Computed values

## orthorhombic Sn6Ni3Co3Mg [Cmm2], +1.6% (001) biaxial strain
PBEsol results
cell volume per atom: 16.1 Å^3/atom

## hexagonal TaBiSe4 [P-6m2], +3% (0001) biaxial strain
rev-vdW-DF2 results
calculated band gap Eg: 0.00 eV

## Cd3AsSb [Pm-3m]
PBEsol results
cell volume per atom: 27.1 Å^3/atom

## rhombohedral PtNi [R-3m]
AM05 results
cell volume per atom: 12.9 Å^3/atom

## cubic CdCu2Zr [Fm-3m]
MACE-MPA-0 (machine-learned potential) results
compression modulus: 113 GPa

## InGa3Se3S [P3m1], +1% biaxial strain in the (0001) plane
r2SCAN+rVV10 results
cell volume per atom: 25.2 Å^3/atom

## orthorhombic ZrHf2O6 [Immm]
MACE-MPA-0 (machine-learned potential) results
cell volume per atom: 11.1 Å^3/atom

## trigonal MoTiS2Se2 [P3m1]
GFN1-xTB (tight binding) results
remark: doubtful: it relaxed to a cell whose proportions differ from the given one's by over 8%
cell volume per atom: 18.7 Å^3/atom

## Ba2ZrHfO6 [P4/mmm]
PBE results
volumetric mass density: 7.091 g/cc
nearest-neighbor distance averaged over all atoms: 2.280 Å
a: 4.216 Å
c: 8.434 Å
avg. NN distance at the Hf site (6 neighbors): 2.106 Å

## fluorite TiO2 [Fm-3m]
LDA results
cell volume per atom: 8.9 Å^3/atom
experimental value: TiO2 (P42/mnm): volume = 10.40 Å³/atom (diffraction)

## monoclinic Ni3FeB4 [Pm]
MACE-MPA-0 (machine-learned potential) results
cell volume per atom: 7.9 Å^3/atom

## monoclinic GaInO3 [Cm], +2% [001] uniaxial strain
LDA results
strain energy: 2.284 meV atom⁻¹
axial stress under uniaxial loading (tensile positive): 3.103 GPa

## SnZrS2Se2, sheet, uniaxially strained by -2% along a shortest lattice vector
HSE03 results
calculated band gap Eg: 0.27 eV

## cubic Hg3Ta [Pm-3m]
r2SCAN results
remark: without LO-TO splitting
highest-frequency Γ mode without LO–TO splitting: 130 cm-1

## hexagonal ordered Cd0.5Zn0.5Se [P6_3mc]
MACE-MPA-0+D3(BJ) (machine-learned potential) results
cell volume per atom: 25.7 Å^3/atom

## tetragonal WHfN2 [P4/mmm]
PBE results
volumetric mass density: 14.80 g/cc
nearest-neighbor distance averaged over all atoms: 2.219 Å
a: 3.138 Å
c: 4.447 Å
avg. NN distance at the W site (6 neighbors): 2.220 Å